DFT results

formula & space group & method & remark & result & expt. \\
\hline
LiLuO$_{2}$ & R-3m & HSE & - & calculated lowest direct bandgap 6.30 eV & - \\
MgV$_{2}$O$_{6}$ & C2 & HSE & - & calculated lowest direct bandgap 4.76 eV & - \\
CeBr3 & P63/m & r2SCAN+U & the magnetic order is undecided & site magnetic moment (max.) 1.00 μ_B; magnetic polarization J 0.09 T; energetic preference for ferromagnetism over the lowest-lying alternative ordering 0.0 meV per magnetic atom & - \\
SiPH6I & Cm & r2SCAN+D4 & - & magnetization M 0.0 μB/atom & - \\
Na$_{2}$Ge$_{3}$P$_{3}$ & C2/m & r²SCAN & - & calculated electronic band gap 1.4 eV & - \\
Fe$_{4}$Co$_{2}$SiP & P-4m2 & r2SCAN+rVV10 & - & site magnetic moment (max.) 2.85 μ_B; magnetic polarization J 1.51 T; absolute spin polarisation at the Fermi level 87 %; energetic preference for ferromagnetism over the lowest-lying alternative ordering 197 meV per magnetic atom & - \\
spinel Co$_{2}$GeO$_{4}$ & - & r2SCAN+U+rVV10 & the magnetic order is undecided & site magnetic moment (max.) 2.61 μ_B; magnetic polarization J 0.00 T; energetic preference for ferromagnetism over the lowest-lying alternative ordering 0.0 meV per magnetic atom & ordered moment 3 μB (for Co, roughly) \\
Ca$_{2}$RhOsO$_{6}$ & P2$_{1}$/c & r²SCAN & - & site magnetic moment (max.) 1.23 μ_B; magnetic polarization J 0.00 T; energetic preference for ferromagnetism over the lowest-lying alternative ordering -8.2 meV per magnetic atom & - \\